DFT results

crystal; space group; case; measured; theory; remark; result
LaKO₂ (lanthanum potassium oxide); P6₃/mmc, #194; -; LaKO2 (R-3m): volume = 18.49 Å³/atom (diffraction); SevenNet-0 (machine-learned potential); -; V/N 22.3 Å³ per atom
GeS2; Ibam; -1.2% biaxial strain in the (001) plane; -; r2SCAN+D3(BJ); -; conduction-band effective mass 0.61 m0
CoAgSi2; Pmc21; -2% biaxial strain in the (100) plane; -; MACE-MPA-0 (machine-learned potential); doubtful: it relaxed to a cell whose proportions differ from the given one's by over 8%; "E(ε) − E(0) 3.600 meV per atom; mean in-plane normal stress in the tension-positive convention -2.185 GPa"
Gd₄Pt₇Si₂ (gadolinium platinum silicide); Pbam, #55; -; -; PBE+U; -; V/N 18.9 Å³ per atom
Fe2GeS2Se; Pc; -1.6% uniaxial strain along [001]; -; AM05; -; computed direct gap Eg,dir 0.317 eV
orthorhombic barium orthosilicate; -; under an applied pressure of 6 GPa; -; DFT (PBEsol); -; harmonic mean of the directional hole effective masses 1.736 m0
MoNb intermetallic; P4/mmm, #123; -; -; DFT (PBE); -; "density 9.130 g/cm^3; mean distance to the closest neighbouring atom 2.677 Å; lattice parameter a 2.677 Å; cell length c 4.793 Å; mean Nb-site bond distance (CN = 12) 2.928 Å"
Si₃Ge₃N₈; C2, #5; -; -; DFT (PBEsol); -; "lattice parameter a 9.368 Å; cell length b 6.640 Å; cell length c 6.578 Å; density 4.709 g/cm^3; mean distance to the closest neighbouring atom 1.764 Å; lattice angle β of the conventional cell 134.5 °"
CsMgF₃ (cesium magnesium fluoride); Pm3̄m, #221; -; -; DFT (PBEsol); -; harmonic mean of the directional hole effective masses 1.247 m0
Zn2SSe; P3m1; +1.6% biaxial strain in the (0001) plane; -; DFT (PBE); -; computed direct gap Eg,dir 1.488 eV
InGa₃Al₂Sb₆ (indium gallium aluminum antimonide); P3m1, #156; -; -; SevenNet-0 (machine-learned potential); -; V/N 31.2 Å³ per atom
LaFe₂AsN; Cmcm, #63; -; -; MS2; -; computed bandgap energy 0.00 eV
SnSSe; C2/m, #12; -; -; PET-MAD-S 1.6+D3(BJ) (machine-learned potential); -; min. optical phonon freq. at Γ (imag. as negative) 66.25 cm-1
delta2-molybdenum mononitride; -; +1% axial strain along [0001] at fixed cross-section; -; WC; -; "density of electronic states g(E) within roughly 0.2 eV on either side of the Fermi level 0.822 states/eV per atom; average Fermi velocity 3.539 10⁵ m/s"
cubic potassium antimonide; -; under an applied pressure of 2 GPa; -; DFT (PBE); -; conduction-band effective mass 0.14 m0
NiNbO3; P1; -; -; PBE+U; -; magnetic moment 0.22 Bohr magnetons per atom
Hf₂S₃Se; Imm2, #44; at the lattice parameters of Mo₂S₃Se; -; LAK; -; density of electronic states g(E) within roughly 0.4 eV on either side of the Fermi level 0.220 states/eV per atom
Ga₂Ta₃ intermetallic; P4/mbm, #127; at the lattice parameters of Be₂Ta₃; -; DFT-LDA; -; density of electronic states g(E) within roughly 0.2 eV on either side of the Fermi level 0.284 states/eV per atom
Cu6PbSb; P4/mmm; -; -; MACE-MPA-0 (machine-learned potential); -; min. optical phonon freq. at Γ (imag. as negative) 38.74 cm-1
Li₃Bi (lithium bismuthide); P6₃/mmc, #194; -; -; DFT (PBEsol); -; V/N 20.5 Å³ per atom
HgCd7S6Te2; P3m1; -; -; DFT (PBE); -; computed bandgap energy 0.00 eV
Ti₂SiGe; Pmmm, #47; under an applied pressure of 5 GPa; -; DFT (PBE); -; "longest Si–X distance (X = first-shell neighbor) 2.874 Å; volume change -3.901 %"
Be (beryllium); P6₃/mmc, #194; under an applied pressure of 8 GPa; Be (P63/mmc) at ambient pressure: volume = 8.11 Å³/atom (diffraction); DFT (PBEsol); -; V/N 7.4 Å³ per atom
TiAsCl; P3m1; -; -; PBE+SOC; -; harmonic mean of the directional hole effective masses 1.721 m0
delafossite AgTaN2; R-3m; +0.5% biaxial strain in the (11-20) plane; -; DFT (PBE); -; V/N 13.8 Å³ per atom
HfCoNi₂Si₄ (hafnium cobalt nickel silicide); Pm, #6; -; -; DFT (PBE); -; "shortest Hf nearest-neighbour distance 2.731 Å; longest Hf–X distance (X = first-shell neighbor) 3.447 Å"
In₆TeSe₂S₃; Cm, #8; under uniaxial strain of -2.4% in the [100] direction; -; HSE06@PBE; -; computed direct gap Eg,dir 1.156 eV
NbNi₉In₂ intermetallic; P4/mmm, #123; -; -; DFT (PBEsol); doubtful; density of electronic states g(E) within roughly 0.4 eV on either side of the Fermi level 0.569 states/eV per atom
W₄S₅Se₃; Cm, #8; -; -; PBE+D3(BJ); doubtful; conduction-band effective mass 0.49 m0
NiAs-type SnCu; P63/mmc; -0.5% uniaxial strain along [0001]; unstrained SnCu (NiAs type, P63/mmc): a = 4.198, c = 5.096 Å (298 K); r2SCAN meta-GGA; -; "lattice parameter a 4.148 Å; cell length c 4.979 Å; density 8.158 g/cm^3; mean distance to the closest neighbouring atom 2.594 Å; shortest Cu nearest-neighbour distance 2.490 Å; longest Cu–X distance (X = first-shell neighbor) 2.699 Å"
La4BiSb3; Pm-3m; -0.75% uniaxial strain along [001]; -; r2SCAN meta-GGA; -; "density 6.606 g/cm^3; mean distance to the closest neighbouring atom 3.268 Å; shortest Bi nearest-neighbour distance 3.268 Å; longest Bi–X distance (X = first-shell neighbor) 3.296 Å; average transverse strain 0.088 %"
ZrO2; P42/nmc; +0.75% uniaxial strain along [110]; -; rigid-ion Morse (force field); doubtful; "E(ε) − E(0) 1.213 meV per atom; σ_uniaxial (tensile > 0) 4.701 GPa"